Calculated properties

Compound; Symmetry; Case; Theory; Remark; Result; experiment
NbSiC2; P3m1; -; PBEsol; -; "mass density 4.958 g/cc; average nearest-neighbor distance 1.959 Å; unit-cell edge length a 3.198 Å; lattice parameter c 21.93 Å; avg. NN distance at the Nb site (4 neighbors) 2.065 Å"; -
AuCoMg4Li2; R-3m; ε_[0001] = +2.4%, uniaxial; PBEsol; -; strain averaged over the two transverse directions -0.424 %; -
LiBF4; Cmcm; -; PBE; doubtful: it includes the strain energy of another functional's geometry; ΔEf -2.90 eV atom⁻¹; LiBF4 (P3121): formation enthalpy -1843 kJ/mol (298.15 K, National Bureau of Standards critical evaluation of thermochemical measurements)
ordered Hf0.5Ti0.5O2; Pc; -; SevenNet-l3i5 (machine-learned potential); -; V/N 11.0 Å³ per atom; -
WSeTe; -; two-dimensional structure, under an in-plane biaxial strain of -1.2%; HSE06@PBE; -; calculated minimum direct energy gap 1.794 eV; -
Ag2BaO2; P-3m1; -; r2SCAN; -; calculated minimum direct energy gap 0.381 eV; -
Hf2ZrC3; Cmcm; -0.8% biaxial strain in the (001) plane; PET-OMat-S (machine-learned potential); -; "energy relative to the unstrained structure 2.823 meV per atom; average in-plane stress (tensile positive) -4.474 GPa"; -
In2CrO6; P-31m; +1.5% uniaxial strain along [0001]; PBEsol; -; "unit-cell edge length a 5.185 Å; lattice parameter c 4.342 Å; mass density 6.202 g/cc; average nearest-neighbor distance 1.913 Å; shortest O nearest-neighbour distance 1.841 Å; longest O–neighbour distance in the first coordination sphere 1.841 Å"; -
Ga6P5As; P-4m2; ε_[100] = -0.5%, uniaxial; HSE06@PBE; -; calculated minimum direct energy gap 2.144 eV; -
ordered Hf0.5Ti0.5Si; Pmc21; +3% equibiaxial strain in (001); LDA; -; "longest Hf–neighbour distance in the first coordination sphere 2.903 Å; strain perpendicular to the (001) plane -2.460 %"; -
cubic CdS; F-43m; at 4 gigapascals; LDA; -; calculated minimum direct energy gap 1.299 eV; CdS (sphalerite, F-43m) at ambient pressure: band gap 2.42 eV (298 K)
ordered Sc0.5Al0.5N; R-3m; -1% equibiaxial strain in (0001); PBEsol; -; calculated bandgap energy 0.39 eV; -
Ni2RuTiSi8; P2/m; at 2 gigapascals; r2SCAN; -; "longest Ru–neighbour distance in the first coordination sphere 2.662 Å; ΔV/V0 -1.255 %"; -
γ-Zn3P2O8; -; ε_[010] = -1%, uniaxial; HSE06@PBE; -; calculated minimum direct energy gap 5.783 eV; -
Zn3SiTe; Pmmm; -; PBE; -; density of states N(E) averaged over approximately EF ± 0.2 eV 0.289 states/eV per atom; -
ordered Hg0.5Zn0.5S; P3m1; ε_[0001] = +1.6%, uniaxial; PBEsol; -; calculated bandgap energy 0.19 eV; -
NbLi2SbO6; R3; ordered, space group R3, 54% unlike pairs; HSE06@PBE; -; calculated bandgap energy 5.16 eV; -
Al3Ag; Pm-3m; -; PBE; -; "unit-cell edge length a 4.077 Å; mass density 4.625 g/cc; average nearest-neighbor distance 2.883 Å"; -
YSc2InN4; R3m; -; PBE; -; "elastic constant C13 85.96 GPa; elastic constant C33 348.2 GPa; elastic constant C44 90.69 GPa; VRH Poisson's ratio 0.246; polycrystalline longitudinal elastic wave velocity vl 7.477 km/s; vt (polycrystal) 4.337 km/s"; -
SnSi3CGe3; Pmm2; -3.6% biaxial strain in the (001) plane; LDA (VWN); -; calculated bandgap energy 0.00 eV; -
PtRu3; Pm-3m; -; rev-vdW-DF2; -; "elastic constant C44 237.3 GPa; VRH Poisson's ratio 0.243; polycrystalline longitudinal elastic wave velocity vl 6.240 km/s; vt (polycrystal) 3.635 km/s; Debye temperature ΘD from the average sound velocity 498.8 K"; -
AlGaInAs3; Imm2; uniaxial ε_[010] = -1.5%, ε⊥ = 0; PBE; -; "energy relative to the unstrained structure 2.186 meV per atom; uniaxial stress (tension positive) -1.746 GPa"; -
CoSbS; P213; -2.4% equibiaxial strain in (001); PBE0; -; calculated bandgap energy 1.90 eV; CoSbS (Pbca): band gap 0.69 eV (undoped, from high-temperature resistivity, Arrhenius fit of resistivity)
VNbCB; R3m; on the lattice of VNbCN; PBE; -; "average nearest-neighbor distance 2.124 Å; avg. NN distance at the B site (6 neighbors) 2.182 Å"; -
Ga2Cu2Pt; R3m; -; PET-OMat-S (machine-learned potential); -; V/N 14.4 Å³ per atom; -
Na4PNF2; P3m1; at 9 gigapascals; LDA; -; V/N 12.7 Å³ per atom; -
ordered Sn2PbSe1.5Te1.5; P2/m; at 4 gigapascals; PBEsol; -; V/N 27.6 Å³ per atom; -
HfTi2PbS6; P4/mmm; -; LDA; doubtful; density of states N(E) averaged over approximately EF ± 0.2 eV 0.647 states/eV per atom; -
ScSe; P63mc; -; LDA; doubtful: it includes the strain energy of another functional's geometry; relative total energy (P-3m1 phase taken as zero) 346.0 meV per atom; -
Sc3GaIn2N6; Cm; -; PBE; -; ΔEf -0.90 eV atom⁻¹; -
EuAg5In; Pnma; -; PBE+U; -; V/N 21.8 Å³ per atom; volume 21.03 Å³/atom (296 K, diffraction)
BaK2S2; P-3m1; -; PBEsol; -; V/N 31.7 Å³ per atom; -